Simulation summary

PET-OMAD-S (machine-learned potential) gives W5Mo4 (space group #139) (+4.5% uniaxial deformation along [110], cell otherwise fixed) an E_strain of 37.88 meV atom⁻¹ and a uniaxial normal stress (compression negative) of 16.66 GPa.
PBEsol gives Sr2SnTe3 (space group P-3m1) a Debye temperature derived from elastic moduli of 206.1 K.
SCAN+rVV10 predicts that Zr4NO (space group I41md) (-1% uniaxial strain along [001]) (remark: doubtful: the average over energy may be far from the value at the Fermi level itself, and can even change the other way) has a density of electronic states g(E) within roughly 0.4 eV on either side of the Fermi level of 0.464 states/eV per atom.
MACE-MPA-0 (machine-learned potential) gives La2Cu4P3 (space group I-4m2) (on the lattice of La2Pd4P3) a compression modulus of 62 GPa.
r2SCAN gives Na3Ag3As2 (space group R-3m) (+2.4% uniaxial strain along [1-100]) an E_strain of 1.155 meV atom⁻¹ and a uniaxial normal stress (compression negative) of 0.762 GPa.
GLLB-SC gives BeSe (space group #194) (P = 6 GPa) an electron effective mass of 0.40 mₑ.
PBEsol gives Hf3TiP4 (space group #187) a density of electronic states g(E) within roughly 0.4 eV on either side of the Fermi level of 0.302 states/eV per atom.
HSE06 gives Y2HgAl (space group #123) a calculated VBM–CBM gap of 0.00 eV.
PET-OMat-S (machine-learned potential) predicts that TiWCo2Si4 (space group #10) has a compression modulus of 169 GPa.
r2SCAN gives VNi2Si (space group #11) a formation energy per atom of -0.40 eV atom⁻¹.
PET-OMat-S (machine-learned potential) predicts that 1T-HfSe2 (remark: doubtful: it includes the strain energy of another functional's geometry) has an energy difference ΔE with respect to the Pnma phase of -254.5 meV atom⁻¹.
r2SCAN predicts that Ti3MoCo2Si3 (space group #38) ((001) in-plane biaxial strain of +2%) has a volume of 13.8 Å³ per atom.
r2SCAN predicts that C6H7BrO3 (space group P1) (remark: doubtful: it includes the strain energy of another functional's geometry) has a formation energy per atom of -0.27 eV atom⁻¹.
PET-OMat-S (machine-learned potential) gives LaYAl2 (space group #38) a formation energy per atom of -0.37 eV atom⁻¹.
r2SCAN gives Heusler MnCo2Si (space group #225) ((111) in-plane biaxial strain of -2%) a volume of 10.6 Å³ per atom. Experiment gives unstrained MnCo2Si (Fm-3m) a volume of 11.09 Å³/atom (diffraction).
WC predicts that SrCuO2 (space group #63) (P = 20 GPa) has a density of electronic states g(E) within roughly 0.2 eV on either side of the Fermi level of 0.161 states/eV per atom.